Simulation summary

## orthorhombic LaCoHf2N4 in Immm
r2SCAN results
cell volume per atom: 12 Å^3/atom

## orthorhombic LaVO3 in Pnma
r2SCAN results
cell volume per atom: 12 Å^3/atom
lab value: volume = 12.08 Å³/atom (diffraction)

## monoclinic Ta2S5 in C2/m
r2SCAN results
cell volume per atom: 23 Å^3/atom

## rhombohedral AgVI3 in R3c
r2SCAN+U+rVV10 results
cell volume per atom: 31 Å^3/atom

## W6B in Cmcm
r2SCAN results
cell volume per atom: 14 Å^3/atom

## rhombohedral Cr5C3 in R-3m
r2SCAN results
cell volume per atom: 10 Å^3/atom

## monoclinic AlRhO3 in Pc, spin polarisation off
r2SCAN results
cell volume per atom: 10 Å^3/atom

## monoclinic AuGaHfO3 in P21/c
r2SCAN results
cell volume per atom: 13 Å^3/atom